DFT results

We ran PET-MAD-S 1.6+D3(BJ) (machine-learned potential) on Cu2CdSiSSe3 (Cm) (uniaxial [100] strain of +0.8%) and found that its volume is 21.2 Å³/atom.
We ran r²SCAN on Zr2TaN3 (zirconium tantalum nitride) (Immm) and found that its volume is 11.5 Å³/atom.
We ran PET-OMat-S (machine-learned potential) on SrBaNI (P-6m2) and found that its volume is 30.1 Å³/atom.
We ran r²SCAN on Pb2SSe (C2/m) and found that its volume is 28.0 Å³/atom.
When NiCu2 intermetallic (C2/m) is calculated with GGA-PBEsol, the volume is 10.9 Å³/atom.
We ran PET-OMAD-S+D3(BJ) (machine-learned potential) on 21R-silicon carbide (R3m) (uniaxial [1-100] strain of +3.6%) and found that its volume is 10.4 Å³/atom. Experiment gives unstrained SiC (P3m1) a volume of 10.34 Å³/atom (diffraction).
When Cu2ZnO4 (copper zinc oxide) (I41/amd) is calculated with GGA-PBEsol, the volume is 10.9 Å³/atom.
When rhombohedral boron nitride (uniaxial [11-20] strain of -2%) is calculated with DFT-LDA, the volume is 8.4 Å³/atom. Measurements on unstrained BN (F-43m) find a volume of 5.91 Å³/atom (diffraction).
We ran MACE-MPA-0 (machine-learned potential) on MgScSi2 (magnesium scandium silicide) (P4/mmm) and found that its volume is 17.0 Å³/atom.
We ran HSE on Sc6AsPS4 (C2/m) and found that its volume is 18.2 Å³/atom.
When BaVNiSb2 (I-4m2) is calculated with r²SCAN, the volume is 25.5 Å³/atom.
We ran vdW-DF-cx on InGaSSe (R3m) (-3% (0001) biaxial strain) and found that its volume is 24.8 Å³/atom.
We ran vdW-DF-cx on SrZnO2 (P3121) and found that its volume is 15.3 Å³/atom. In the lab, SrZnO2 (Pnma) shows a volume of 13.90 Å³/atom (diffraction).
We ran TM on CsMgInBr2Cl4 (C2) and found that its volume is 33.1 Å³/atom.
When HfTiZnIn intermetallic (P4mm) (+1.2% (001) biaxial strain) is calculated with HSE, the volume is 18.6 Å³/atom.
We ran r²SCAN on BaRh3B2 (barium rhodium boride) (P6/mmm) (+2% (0001) biaxial strain) and found that its volume is 14.5 Å³/atom.
When MgZnO2 (magnesium zinc oxide) (P4/mmm) is calculated with GGA-PBEsol, the volume is 9.5 Å³/atom.
When CsKCd2As2 (cesium potassium cadmium arsenide) (P4mm) is calculated with WC, the volume is 28.8 Å³/atom.
When CsScSe2 (cesium scandium selenide) (R-3m) is calculated with r²SCAN, the volume is 29.4 Å³/atom.
We ran PET-OMat-S (machine-learned potential) on CsMgAgSe2 (Cmme) and found that its volume is 31.6 Å³/atom.
When Zr2TaRu6In3 (Cmmm) is calculated with PET-OMAD-S (machine-learned potential), the volume is 16.2 Å³/atom.
We ran r²SCAN on scandium niobate (Cmc21) and found that its volume is 12.7 Å³/atom.
When KScCdF6 (potassium scandium cadmium fluoride) (P312) is calculated with PET-MAD-S 1.6 (machine-learned potential), the volume is 17.4 Å³/atom.
When InAl2P2Sb (P3m1) (+1.2% (0001) biaxial strain) is calculated with vdW-DF2, the volume is 27.4 Å³/atom.
When In6BiSb2Te2Se (C2/m) is calculated with HSE, the volume is 28.4 Å³/atom.
When strontium indate (Pnma) (uniaxial [001] strain of +2.4%) is calculated with r²SCAN, the volume is 13.4 Å³/atom. When unstrained SrIn2O4 (Pnma) is measured, the volume is 13.10 Å³/atom (diffraction).
We ran r²SCAN on Li2HgBr4 (lithium mercury bromide) (P-42m) and found that its volume is 29.2 Å³/atom.
When Pb5Si2C (Cmm2) is calculated with HSEsol, the volume is 25.8 Å³/atom.
When BeZnGe2Bi4 (I-4) is calculated with r²SCAN, the volume is 29.8 Å³/atom.
We ran AM05 on Mg4TeSe3 (Pm-3m) and found that its volume is 21.8 Å³/atom.
We ran GGA-PBEsol on MgAg2SnS4 (magnesium silver tin sulfide) (P-42m) and found that its volume is 23.2 Å³/atom.
We ran GGA-PBEsol on BaCuP (P-6m2) and found that its volume is 22.3 Å³/atom.